Simulation summary

γ′-tetracobalt nitride | r²SCAN+SOC | magnetic moment 1.35 μ_B/atom
Nb2Ta [C2/m], +0.5% uniaxial strain along [100] | HSE06 hybrid DFT | softest optical mode frequency at q = 0 (negative if unstable) 137.5 cm⁻¹
Al₄Co₆NbTa [I4/mmm, tetragonal], -1.5% (001) biaxial strain | AM05 | electronic DOS in a window of about ±0.4 eV centered on the Fermi energy 0.562 states/eV per atom
YRuGa5 [P4/mmm] | vdW-DF-C09 | ΔEf -0.49 eV per atom
IrRbS₂ [P3̄m1, trigonal], constrained to the KIrS₂ lattice | DD-r²SCANH | calculated smallest valence-to-conduction band gap at the same k-point 2.613 eV
Ga₂Nb₃ [P4/mbm, tetragonal] | MACE-MPA-0 (machine-learned potential) | cell volume per atom 16.9 Å3/atom; vs observed: volume 16.77 Å³/atom (diffraction)
KTaO3 [Cmmm] | DFT (PBEsol) | cell volume per atom 13.3 Å3/atom; vs observed: KTaO3 (Pm-3m): volume 12.69 Å³/atom (298 K, diffraction)
CuPt-ordered AlAs₂Ga, P = 0.5 GPa | HSE06 hybrid DFT | calculated band gap Eg 1.79 eV